PBE run on AlPO4 in P21, -1.5% biaxial strain in the (010) plane finished: unit-cell parameter a = 5.010 Å, b lattice parameter = 8.498 Å, c-axis length = 5.085 Å, ρ_calc = 2.149 g/cm^3, average nearest-neighbor distance ⟨dNN⟩ = 1.573 Å, d_min(Al–first shell) = 1.743 Å [experiment: unstrained AlPO4 (trigonal, P3121): density 2.566 g/cm³ (293 K)]
PBEsol run on K2ClBr in C2/m finished: wavenumber of the lowest-lying optical phonon at the Brillouin zone centre (negative if imaginary) = 59.94 cm-1, average high-frequency dielectric constant = 2.506, n_avg (long-wavelength limit, mean over directions) = 1.583
HSE06@PBE run on lime (CaO), P = 4 GPa finished: calculated smallest direct gap = 6.016 eV [experiment: CaO (NaCl structure, Fm-3m) at ambient pressure: smallest direct gap 6.88 eV (2 K, at X)]
optB88-vdW run on SbNbAs2Cl2 in P-6m2 finished: cell volume per atom = 23 Å3/atom
LDA run on WPI, 2D slab, isotropic in-plane strain of -3% finished: DOS within ~0.2 eV of EF = 0.730 states/eV per atom, energy difference ΔE with respect to the unstrained lattice = 24.28 meV/atom, mean in-plane 2D stress (positive = tensile) = -3.786 N/m
PBE run on YPb2TaO6 in P4/mmm, P = 12 GPa finished: unit-cell parameter a = 4.120 Å, c-axis length = 8.228 Å, ρ_calc = 9.276 g/cm^3, average nearest-neighbor distance ⟨dNN⟩ = 2.160 Å
r2SCAN run on Bi2S3, sheet finished: E_vac − E_CBM = 5.2 eV
HSE06@PBE run on Mo2SSe3, 2D slab (remark: doubtful) finished: E_vac − E_CBM = 3.3 eV
PBE run on Mg3SSeTe in P3m1, uniaxially strained by +0.5% along [11-20] finished: hole effective mass (harmonic mean over directions) = 0.485 mₑ, energy difference ΔE with respect to the unstrained lattice = 0.094 meV/atom, longitudinal stress in uniaxial tension (+) or compression (−) = 0.221 GPa
PBEsol run on lithium indium oxide (LiInO2) in R-3m, uniaxially strained by +1.5% along [0001] (remark: without LO-TO splitting) finished: highest-frequency Γ mode without LO–TO splitting = 482 cm-1
SevenNet-0 (machine-learned potential) run on InYAl2N4 in P-42m finished: E_form = -0.9 eV per atom
SevenNet-0 (machine-learned potential) run on α-Ta2C in P-3m1, +2% biaxial strain in the (0001) plane finished: cell volume per atom = 14 Å3/atom [experiment: unstrained Ta2C (P-3m1): volume 13.77 Å³/atom (293 K, diffraction)]
LAK run on SrHg2SnO5 in P3m1 (remark: doubtful: it includes the strain energy of another functional's geometry) finished: E_form = -1.1 eV per atom
PBEsol run on Hf6NiSb2 in P-62m, +0.5% biaxial strain in the (0001) plane finished: perpendicular strain ε⊥ along the (0001) normal = -0.461 %
mBJ run on LiBaLaTeO6 in F-43m (remark: doubtful) finished: hole effective mass (harmonic mean over directions) = 1.605 mₑ
PBE run on TiZrC2 in P4/mmm finished: DOS within ~0.2 eV of EF = 0.156 states/eV per atom, mean Fermi velocity ⟨vF⟩ = 4.834 10⁵ m/s, shear modulus (VRH average) = 165.2 GPa, VRH Young's modulus = 399.5 GPa, C11 = 442.8 GPa, C12 = 133.4 GPa